DFT results

Ag₂Ga₂S₃Te (C2), -3% biaxial strain in the (001) plane; LDA; atomic volume 21.8 Å^3/atom
yttrium nickel zinc carbide (Y₂NiZnC) (P4/mmm); r²SCAN; atomic volume 18.1 Å^3/atom
Ta₂NbCN₂ (Pm); MACE-MPA-0 (machine-learned potential); atomic volume 11.7 Å^3/atom
L12 Mn₃Pt, -1.2% uniaxial strain along [110]; mBEEF; atomic volume 15.2 Å^3/atom [experimental value: unstrained Mn3Pt (Pm-3m): volume 14.08 Å³/atom (diffraction)]
ZrSiC₂ (Pmn2₁); PET-MAD-S 1.6 (machine-learned potential); atomic volume 11.9 Å^3/atom
NaLi5Cl3Br3 (P1); PBEsol; atomic volume 23.6 Å^3/atom
LaScO4 (Cm); PBEsol; atomic volume 12.7 Å^3/atom
Se₂S (C2), -0.5% biaxial strain in the (010) plane; r²SCAN+rVV10 (remark: doubtful: it relaxed to a cell whose proportions differ from the given one's by over 8%); atomic volume 26.0 Å^3/atom
Pd₃Zn intermetallic (Pm3̄m); HSE06; atomic volume 14.7 Å^3/atom
Si5Ge (I-4m2); PBEsol; atomic volume 20.4 Å^3/atom
scheelite scandium orthovanadate, -1% biaxial strain in the (110) plane; PET-OMAD-S (machine-learned potential); atomic volume 10.2 Å^3/atom [experimental value: unstrained ScVO4 (I41/amd): volume 11.72 Å³/atom (diffraction)]
TaNb₂Mo₅ intermetallic (I4/mmm); HSE12+SOC; atomic volume 16.2 Å^3/atom
Zn₄AsPN₆ (Cm), -1% biaxial strain in the (010) plane; PBEsol+D3(BJ); atomic volume 10.6 Å^3/atom
In₃Al₃P₅Bi (Cm); r²SCAN; atomic volume 24.7 Å^3/atom
CoNiCuAl₃ intermetallic (P3m1); r²SCAN; atomic volume 11.9 Å^3/atom
cubic yttrium sesquioxide (Ia3̄); SevenNet-l3i5 (machine-learned potential); atomic volume 15.3 Å^3/atom [experimental value: volume 14.90 Å³/atom (295 K, diffraction)]